DFT results

We ran GGA-PBEsol on SrKCO₃F (P6̄m2) and found that its atomic volume is 15.8 Å^3/atom. When it is measured, the volume is 16.07 Å³/atom (293 K, diffraction).
When cubic BaTiO3 (Pm-3m) (+1.5% uniaxial strain along [110]) is calculated with rigid-ion Morse (force field), the atomic volume is 12.9 Å^3/atom. Experimentally, unstrained BaTiO3 (Pm-3m) has a volume of 12.87 Å³/atom (diffraction).
When CsCl-type ZnEr (+1% uniaxial strain parallel to [110]) is calculated with GGA-PBEsol, the atomic volume is 21.7 Å^3/atom.
When FeMnCaP₂ (I4̄m2) (under biaxial strain of -2% in the (001) plane) is calculated with PET-OMat-S (machine-learned potential), the atomic volume is 14.4 Å^3/atom.
We ran PET-OMAD-S (machine-learned potential) on AlIn3Sb2As2 (Pm) and found that its atomic volume is 29.9 Å^3/atom.
We ran SevenNet-0 (machine-learned potential) on ZnMgO₂ (P3m1) and found that its atomic volume is 12.3 Å^3/atom.
We ran GGA-PBE on MnNaP (P4/nmm) and found that its atomic volume is 16.6 Å^3/atom.
When cinnabar-type CdTe (under biaxial strain of +3% in the (101̄0) plane) is calculated with CHGNet 0.3.0 (machine-learned potential), the atomic volume is 32.8 Å^3/atom. As measured, unstrained CdTe (F-43m) has a volume of 34.01 Å³/atom (diffraction).
We ran GGA-PBE on rutile (TiO₂) (under biaxial strain of +1.5% in the (100) plane) and found that its atomic volume is 10.8 Å^3/atom. When unstrained TiO2 (P42/mnm) is measured, the volume is 10.39 Å³/atom (diffraction).
When AlGa₂Sb₃ (I4̄m2) (under biaxial strain of -1% in the (001) plane) is calculated with GGA-PBEsol, the atomic volume is 28.5 Å^3/atom.
When In₄SeS₃ (P3m1) is calculated with MACE-MPA-0+D3(BJ) (machine-learned potential), the atomic volume is 28.0 Å^3/atom.
When TiMoN2 (P63/mmc) (-2% biaxial strain in the (0001) plane) is calculated with GGA-PBE, the atomic volume is 9.6 Å^3/atom.
When Li2BiSbS4 (Pmma) is calculated with PET-OMat-S (machine-learned potential), the atomic volume is 21.7 Å^3/atom.
We ran PET-MAD-S 1.6 (machine-learned potential) on YLaMgO₄ (I4mm) (at 2 GPa) and found that its atomic volume is 12.5 Å^3/atom.
We ran PBE+D3(BJ) on PbSiP₂ (R3m) (under biaxial strain of +1.6% in the (0001) plane) and found that its atomic volume is 26.1 Å^3/atom.
We ran GGA-PBE on Ba2BiTaO6 (P4/mmm) (at 5 GPa) and found that its atomic volume is 15.8 Å^3/atom.
When GaAgCl₂Br₂ (C2/m) is calculated with LDA, the atomic volume is 23.0 Å^3/atom.
We ran r²SCAN on CsCl-type PdLi (Pm-3m) and found that its atomic volume is 13.1 Å^3/atom. Experimentally, it has a volume of 13.31 Å³/atom (diffraction).
When Mg₃AuAg₂Y₃ (Amm2) is calculated with GGA-PBEsol, the atomic volume is 22.3 Å^3/atom.
We ran r²SCAN on rocksalt LaS (Fm3̄m) and found that its atomic volume is 25.6 Å^3/atom. As measured, it has a volume of 24.24 Å³/atom (diffraction).
We ran PBE+D4 on AlBAs₂ (P3̄m1) and found that its atomic volume is 17.4 Å^3/atom.
When AuScGe (P4/nmm) is calculated with PET-OMat-S (machine-learned potential), the atomic volume is 22.2 Å^3/atom. In experiments on AuScGe (P63mc), the volume is 18.34 Å³/atom (diffraction).
We ran GGA-PBEsol on PbBiScTe4 (I-4m2) and found that its atomic volume is 33.4 Å^3/atom.
We ran optB88-vdW on Ir₂NbTa (P4/mmm) and found that its atomic volume is 16.1 Å^3/atom.